| Compound | Symmetry | lab value | Functional | Remark | Result |
|---|---|---|---|---|---|
| hexagonal Mo3S8V | P6_3/mmc | - | r²SCAN+rVV10 | - | density 4.643 g/cm³; mean distance to the nearest neighbour 2.370 Å; lattice constant a 6.365 Å; lattice constant c 12.14 Å |
| L12 Pd3Y | Pm-3m | a = 4.073 Å (diffraction) | r²SCAN | - | density 9.834 g/cm³; mean distance to the nearest neighbour 2.899 Å; lattice constant a 4.100 Å; mean distance from the Pd site to its 12 nearest neighbours 2.899 Å |
| Y3Ga5O12 | Ia-3d | density 5.794 g/cm³ (cubic), a = 12.27 Å (garnet) | GGA-PBEsol | - | density 5.820 g/cm³; mean distance to the nearest neighbour 1.936 Å; lattice constant a 12.26 Å; mean distance from the Y site to its 8 nearest neighbours 2.376 Å |
| monoclinic InS2Sb | C2/m | - | HSE | - | density 4.668 g/cm³; mean distance to the nearest neighbour 2.526 Å; lattice constant a 16.65 Å; lattice constant b 3.946 Å; lattice constant c 6.524 Å; β of the conventional cell 93.15 ° |
| orthorhombic Au5Mo | Cmmm | - | r²SCAN | not the ground state | density 16.98 g/cm³; lattice constant a 4.289 Å; mean distance from the Au site to its 12 nearest neighbours 2.925 Å |
| orthorhombic FeMgPd6 | Cmcm | - | r²SCAN | - | density 10.08 g/cm³; mean distance to the nearest neighbour 2.738 Å; lattice constant a 5.541 Å; lattice constant b 15.44 Å; lattice constant c 5.535 Å |
| tetragonal YSb (yttrium monoantimonide) | P4/mmm | YSb (cubic, Fm-3m): density 5.97 g/cm³ | GGA-PBEsol | - | density 6.655 g/cm³; lattice constant a 3.730 Å; lattice constant c 3.778 Å; mean distance from the Y site to its 12 nearest neighbours 3.406 Å |
| hcp copper | - | Cu (fcc, Fm-3m): density 8.92 g/cm³ (298 K) | GGA-PBEsol | - | density 9.282 g/cm³; mean distance to the nearest neighbour 2.523 Å; lattice constant a 2.525 Å; lattice constant c 4.117 Å; mean distance from the Cu site to its 12 nearest neighbours 2.524 Å |
| BaYCuTe2Se | Cmc21 | - | r²SCAN | - | density 5.739 g/cm³; mean distance to the nearest neighbour 2.736 Å; lattice constant a 4.322 Å; lattice constant b 14.71 Å; lattice constant c 11.36 Å; mean distance from the Y site to its 6 nearest neighbours 3.011 Å |
| orthorhombic As4BGa4N | Imm2 | - | r²SCAN | - | density 5.402 g/cm³; mean distance to the nearest neighbour 2.260 Å; lattice constant a 3.696 Å; lattice constant b 3.768 Å; lattice constant c 26.63 Å; mean distance from the N site to its 4 nearest neighbours 2.066 Å |
| rhombohedral ZrO2 (zirconium oxide) | R-3m | ZrO2 (phase not stated): density 6.1 g/cm³ (structural zirconia ceramic) | r²SCAN+D3(BJ) | - | density 5.432 g/cm³; mean distance to the nearest neighbour 2.144 Å; lattice constant a 3.417 Å; lattice constant c 22.35 Å; mean distance from the O site to its 3 nearest neighbours 2.148 Å |
| monoclinic LiRhSi2 | P2_1/m | - | GGA-PBEsol | - | density 4.922 g/cm³; mean distance to the nearest neighbour 2.488 Å; lattice constant a 2.985 Å; lattice constant b 4.067 Å; lattice constant c 9.328 Å; β of the conventional cell 98.43 ° |
| rhombohedral Cd3Pb4S3Se4 | R3m | - | GGA-PBEsol | - | density 7.652 g/cm³; mean distance to the nearest neighbour 2.866 Å; lattice constant a 4.102 Å; lattice constant c 70.52 Å; mean distance from the Cd site to its 6 nearest neighbours 2.787 Å |
| tetragonal Co2CuNb | I4/mmm | - | GGA-PBEsol | - | density 9.472 g/cm³; mean distance to the nearest neighbour 2.523 Å; lattice constant a 3.817 Å; mean distance from the Nb site to its 12 nearest neighbours 2.582 Å |
| orthorhombic N3Zr4 | Cmmm | - | r²SCAN | - | density 6.970 g/cm³; mean distance to the nearest neighbour 2.265 Å; lattice constant a 6.481 Å; lattice constant b 9.170 Å; lattice constant c 3.263 Å; mean distance from the Zr site to its first shell of neighbours 2.283 Å |
| orthorhombic Ba7C2Y3 | Cmmm | - | GGA-PBEsol | - | density 4.529 g/cm³; mean distance to the nearest neighbour 2.950 Å; lattice constant a 5.944 Å; lattice constant b 25.50 Å; lattice constant c 6.057 Å; mean distance from the C site to its 6 nearest neighbours 2.848 Å |